DFT results

BiZn6IO12 (R-3)
functional: r2SCAN+rVV10
V/N: 12 Å³/atom

AgTe (P-3m1)
functional: r2SCAN+D4
V/N: 28 Å³/atom
experimental value: AgTe (Pnma): volume 25.74 Å³/atom (diffraction)

W3ReSi8 (P4/mmm)
functional: DFT (r2SCAN)
V/N: 13 Å³/atom

Hg2AlBr5 (C2221)
functional: HSEsol
V/N: 38 Å³/atom

SrLa7GaAl7O24 (R3)
functional: DFT (r2SCAN)
V/N: 11 Å³/atom

ordered ZnSe0.375S0.625 (I-43m)
functional: r2SCAN+rVV10
V/N: 20 Å³/atom

ReRh (Pnma)
functional: DFT (r2SCAN)
V/N: 14 Å³/atom

Al3VO6 (Pna21)
functional: DFT (r2SCAN)
V/N: 9 Å³/atom

CsRbAgSeCl (Cmc21)
functional: optB86b-vdW
V/N: 34 Å³/atom

Al2SiS2 (R3m)
functional: r2SCAN+D4
V/N: 22 Å³/atom

TiMo2Ga2B4 (Immm)
functional: DFT (r2SCAN)
V/N: 11 Å³/atom

WBeSi10C12 (P-42m)
functional: DFT (r2SCAN)
V/N: 10 Å³/atom

LiCoV4O8 (R-3m)
functional: DFT (r2SCAN)
V/N: 10 Å³/atom

Ti8Ge16O47Se (P1)
functional: hybrid DFT (HSE06)
V/N: 13 Å³/atom

SrLaAlHfO6 (R3)
functional: DFT (r2SCAN)
V/N: 12 Å³/atom

HfHgAl (P2/m)
functional: DFT (r2SCAN)
V/N: 20 Å³/atom

MnInCr4Se8 (F-43m)
functional: DFT (r2SCAN)
V/N: 22 Å³/atom

monoclinic europium molybdate
functional: DFT (r2SCAN)
V/N: 14 Å³/atom
experimental value: volume 13.86 Å³/atom (300 K, diffraction)

barium nickelate (P63/mmc)
functional: DFT (r2SCAN)
V/N: 12 Å³/atom
experimental value: BaNiO3 (P63mc): volume 13.20 Å³/atom (diffraction)

Ag15Mg8InGe8Se32 (P2)
functional: HSEsol
V/N: 25 Å³/atom

Sr3Sn (Pnma)
functional: DFT (r2SCAN)
V/N: 43 Å³/atom

Ca4HfO4 (P4/nmm)
functional: DFT (r2SCAN)
V/N: 15 Å³/atom

CaMgHf2N4 (R-3m)
functional: DFT (r2SCAN)
V/N: 12 Å³/atom

rock-salt PbTe (Fm-3m)
functional: r2SCAN+rVV10
V/N: 34 Å³/atom
experimental value: volume 33.36 Å³/atom (120 K, diffraction)